When wurtzite aluminum nitride (space group P6_3mc) (+2.4% uniaxial strain parallel to [0001]) is calculated with GGA-PBEsol, the average strain perpendicular to the loading direction is -0.450 %.
In the lab, unstrained ZnGeN2 (Pna21) shows a band gap of 3.2 eV. When orthorhombic ZnGeN2 (space group Pna21) (+4.5% shear strain between [001] and [010]) is calculated with PBE+D3(BJ), the computed smallest direct gap is 1.789 eV.
As measured, unstrained NbN (Fm-3m) has a band gap of 0 eV (a metal, no gap). We ran PBE0@PBE on tetragonal niobium mononitride (space group I4_1md) ((001) plane strained biaxially by -2.25%, remaining dimensions unchanged) and found that its computed band gap is 1.4 eV.
When rhombohedral ordered InGa0.5Al0.5O3 (space group R3) (+1.5% uniaxial strain parallel to [0001]) is calculated with MACE-MPA-0 (machine-learned potential), the strain energy Es is 1.908 meV atom⁻¹ and the σ (uniaxial, tension positive) is 3.666 GPa.
When a two-dimensional crystal of ordered In0.5Ga0.5S0.25Se0.75 (biaxial strain ε∥ = -1.5%) is calculated with GLLB-SC, the electron band mass is 0.29 m₀.
When rhombohedral ordered In0.5Al0.5Sb (space group R3m) is calculated with PET-MAD-S 1.6+D3(BJ) (machine-learned potential), the relative energy E_rel (reference: F-43m structure) is 0.01 meV atom⁻¹.
Experiment gives unstrained PbTeO3 (C2/c) a volume of 17.46 Å³/atom (295 K, diffraction). When PbTeO3 (space group P21/m) (+1% uniaxial strain along [010]) is calculated with r²SCAN, the mean atomic volume is 18 Å^3/atom.
We ran optB88-vdW on a two-dimensional crystal of HfSSe and found that its electron affinity χ is 5.1 eV.
We ran GGA-PBE on rhombohedral LaBiAl2O6 (space group R32) (applied [1-100]–[0001] shear of +2.25%) (remark: doubtful: the cells may differ in a second way, such as a distortion that only some of them made, so their differences needn't come from the stated change) and found that its computed smallest direct gap is 3.122 eV.
When orthorhombic Ta2VSi6 (space group C222) (under biaxial strain of +3% in the (001) plane) is calculated with GGA-PBE, the D(E) averaged from about 0.2 eV below to about 0.2 eV above EF is 0.391 states/eV per atom, the strain energy Es is 28.96 meV atom⁻¹ and the mean biaxial stress (tension positive) is 10.31 GPa.
When rhombohedral Mn2Se3 (space group R-3c) (using the Mn2S3 cell parameters) is calculated with AM05, the D(E) averaged from about 0.2 eV below to about 0.2 eV above EF is 0.701 states/eV per atom and the largest atomic spin magnetic moment is 1.355 μB.
We ran r²SCAN on cubic GeCO4 (space group F-43m) and found that its mean atomic volume is 15 Å^3/atom.